DFT results

tetradymite (Bi2STe2) (space group R-3m) by r2SCAN+D4 -> bulk modulus B 27 GPa
Fe2P-type O2Zr by r²SCAN -> bulk modulus B 278 GPa; vs lab value: O2Zr (P21/c): bulk modulus 187 GPa (single crystal, average of single-crystal elastic constants from Brillouin scattering)
MgSe3Zn2 (space group Cmc2_1) by r²SCAN -> bulk modulus B 59 GPa
FeLi2O3 (space group Cmc2_1) by r2SCAN+U -> bulk modulus B 74 GPa
Co3Cu2O5 (space group C2/m) by r2SCAN+U -> bulk modulus B 169 GPa